DFT results

At the HSE06 level, titanium in Cccm, #66 shows a DOS within ~0.2 eV of EF of 1.321 states/eV per atom.

According to PBEsol+DMFT, TiAuTl2 in P4/mmm, #123 has a highest long-lived on-site d-electron moment in the paramagnetic (PM) phase of 0.346 μ_B, a largest instantaneous d-electron local moment of 1.740 μ_B and a m*/m_band of 1.308.

At the CHGNet 0.3.0 (machine-learned potential) level, Cs2MoOBr5 in I4mm shows a mean atomic volume of 37 Å^3/atom.

At the PBEsol level, SnPbGe2 in Pmn2_1, #31 shows a calculated bandgap energy of 0.0 eV.

According to HSE06, Cs4CuAuAs2 in C2/m has a calculated bandgap energy of 1.6 eV.

At the r²SCAN level, Li2Ga2SiS6 in Cc (on the lattice of Li2In2SiS6) shows a calculated minimum direct band gap of 2.893 eV.

According to PBEsol, Mg2TiO4 in I4/mmm has a calculated minimum direct band gap of 1.949 eV.

According to PBEsol, CaCdMo2O8 in I-4, #82 has a VRH shear modulus G of 29.43 GPa, an isotropic Young's modulus in the Voigt–Reuss–Hill (VRH) scheme of 79.76 GPa, a second-order elastic constant C11 of 147.5 GPa, a second-order elastic constant C12 of 73.89 GPa and a second-order elastic constant C13 of 63.29 GPa.

At the r2SCAN+D3(BJ) level, Bi4As2Se3 in P-3m1 shows an E_f of -0.2 eV/atom.

At the r2SCAN+D3(BJ) level, Ne in Fm-3m (at 4 GPa) (remark: doubtful) shows a harmonic average of the effective mass of holes over crystal directions of 3.505 m_0.

According to SevenNet-0 (machine-learned potential), LuGaB2O6 in R-3 has a second-order elastic constant C44 of 65.44 GPa, a Poisson's ratio νH in the Hill approximation of 0.296, a longitudinal wave speed cL in a polycrystal of 6.528 km/s, a speed of sound (shear waves, polycrystal) of 3.512 km/s and a Debye temperature derived from elastic moduli of 540.6 K.

At the vdW-DF2 level, beta-Al2TiO5 in Cmcm shows a calculated bandgap energy of 3.0 eV.

At the rSCAN level, Mn2CoIn in F-43m, #216 (remark: doubtful) shows a net magnetic moment μ of 0.5 Bohr magnetons per atom. In the lab, Mn2CoIn (F-43m) shows a saturation moment per atom of 0.475 μB (polycrystal, 5 K, SQUID).

At the GW (G0W0 from r2SCAN) level, ordered Ga0.5Al0.5P0.5As0.5 in Pmm2, #25 shows a calculated minimum direct band gap of 2.248 eV.

According to PBEsol, Ir5Pt3Ni2 in Cm, #8 (ordered, space group Cm, 52% unlike pairs) has a mean atomic volume of 14 Å^3/atom.

According to r²SCAN, Co3Pt4Cu5 in P3m1 (on the lattice of Co3Ag4Cu5) has a second-order elastic constant C13 of 97.41 GPa, a second-order elastic constant C33 of 245.2 GPa, a second-order elastic constant C44 of 27.29 GPa, a largest local magnetic moment (spin contribution) of 2.126 μ_B, a Poisson's ratio νH in the Hill approximation of 0.350 and a longitudinal wave speed cL in a polycrystal of 4.303 km/s.